Ca2RhPt3 (R-3m) / r2SCAN+rVV10 (remark: doubtful: it includes the strain energy of another functional's geometry) / E<sub>form</sub>: -0.9 eV atom⁻¹
LaCuAl2Ga (I4mm) / DFT (PBEsol) / E<sub>form</sub>: -0.6 eV atom⁻¹
rhombohedral Cu<sub>3</sub>PtTa<sub>2</sub> (R-3m) / DFT (PBEsol) / E<sub>form</sub>: -0.1 eV atom⁻¹
orthorhombic Zn<sub>3</sub>MgSSe<sub>3</sub> (Pmm2) / DFT (PBEsol) / E<sub>form</sub>: -0.8 eV atom⁻¹
tetragonal Cd<sub>5</sub>OS<sub>4</sub> (I-4m2) / SevenNet-l3i5 (machine-learned potential) / E<sub>form</sub>: -0.7 eV atom⁻¹
rhombohedral Zn<sub>3</sub>Cd<sub>2</sub>O<sub>5</sub> (R3m) / r2SCAN meta-GGA / E<sub>form</sub>: -1.4 eV atom⁻¹
NaBSiS4 (I-4) / DFT-LDA / E<sub>form</sub>: -0.8 eV atom⁻¹
tetragonal BiSr<sub>2</sub>O<sub>2</sub> (I4/mmm) / HSE06 hybrid DFT / E<sub>form</sub>: -1.5 eV atom⁻¹
Sr4Zr3PbO12 (Im-3m) / MACE-MPA-0 (machine-learned potential) / E<sub>form</sub>: -3.0 eV atom⁻¹
trigonal BiSCl (P3m1) / HSE06+D3(BJ) / E<sub>form</sub>: -0.7 eV atom⁻¹; vs expt.: BiSCl (Pnma): formation enthalpy -208 kJ/mol (give or take 0.023, at 298 K, from decomposition pressures)
orthorhombic Zn<sub>2</sub>Ag<sub>3</sub>Ca (Cmmm) / DFT (PBEsol) / E<sub>form</sub>: -0.2 eV atom⁻¹
monoclinic HfPbO<sub>3</sub> (Cm) / DFT (PBEsol) (remark: doubtful) / E<sub>form</sub>: -2.6 eV atom⁻¹
tetragonal SnGa<sub>2</sub>ZnAs<sub>4</sub> (I-42m) / DFT (PBEsol) / E<sub>form</sub>: -0.2 eV atom⁻¹
monoclinic Zn<sub>2</sub>SrBa<sub>3</sub>As<sub>2</sub>Sb<sub>2</sub> (Pm) / DFT (PBEsol) / E<sub>form</sub>: -0.9 eV atom⁻¹
Sc3Co6In2Ga (C2/m) / AM05 (remark: doubtful: it includes the strain energy of another functional's geometry) / E<sub>form</sub>: -0.3 eV atom⁻¹
Ba3SrCa2S6 (Cm) / vdW-DF / E<sub>form</sub>: -2.5 eV atom⁻¹
tetragonal TiSc<sub>2</sub>N<sub>3</sub> (I4/mmm) / r2SCAN meta-GGA / E<sub>form</sub>: -2.1 eV atom⁻¹
hexagonal Zn<sub>2</sub>Mo<sub>2</sub>C (P6<sub>3</sub>/mmc) / HSE06 hybrid DFT (remark: doubtful: it includes the strain energy of another functional's geometry) / E<sub>form</sub>: 0.1 eV atom⁻¹
MgTiRhTl (F-43m) / DFT (PBEsol) / E<sub>form</sub>: -0.2 eV atom⁻¹
orthorhombic In<sub>2</sub>Ga<sub>3</sub>As<sub>4</sub>Sb (Imm2) / SCAN (remark: doubtful: it includes the strain energy of another functional's geometry) / E<sub>form</sub>: -0.3 eV atom⁻¹
tetragonal Cd<sub>2</sub>MgS<sub>2</sub>Se (I-4m2) / r2SCAN meta-GGA / E<sub>form</sub>: -1.1 eV atom⁻¹
monoclinic SnNaH (P2<sub>1</sub>/m) / PBEsol+SOC / E<sub>form</sub>: -0.1 eV atom⁻¹
K2TlCl3 (Immm) / DFT-LDA / E<sub>form</sub>: -1.8 eV atom⁻¹
orthorhombic CuSn<sub>3</sub>O<sub>4</sub> (Amm2) / DFT-LDA (remark: doubtful: it includes the strain energy of another functional's geometry) / E<sub>form</sub>: -1.3 eV atom⁻¹
monoclinic CdNa<sub>2</sub>GeTe<sub>2</sub>Se<sub>2</sub> (C2) / HSE06 hybrid DFT / E<sub>form</sub>: -0.7 eV atom⁻¹
tetragonal Zn<sub>2</sub>RhScLa<sub>2</sub> (I4/mmm) / r2SCAN+D3(BJ) / E<sub>form</sub>: -0.4 eV atom⁻¹
monoclinic HfSeTe (C2/m) / rev-vdW-DF2 / E<sub>form</sub>: -1.2 eV atom⁻¹
Y3PtAl3Si2 (P-62m) / r2SCAN meta-GGA / E<sub>form</sub>: -1.0 eV atom⁻¹
Sr2CaAu (Amm2) / MS-B86bl (remark: doubtful: it includes the strain energy of another functional's geometry) / E<sub>form</sub>: -0.3 eV atom⁻¹
Nb5Pt (Cmmm) / HSE06 hybrid DFT / E<sub>form</sub>: -0.3 eV atom⁻¹
monoclinic CdZnBa<sub>4</sub>As<sub>4</sub> (Cm) / vdW-DF2 (remark: doubtful: this method may have relaxed the cell to another structure than the given one) / E<sub>form</sub>: -1.0 eV atom⁻¹
monoclinic ZnSnSeTe (Pm) / r2SCAN meta-GGA / E<sub>form</sub>: -0.4 eV atom⁻¹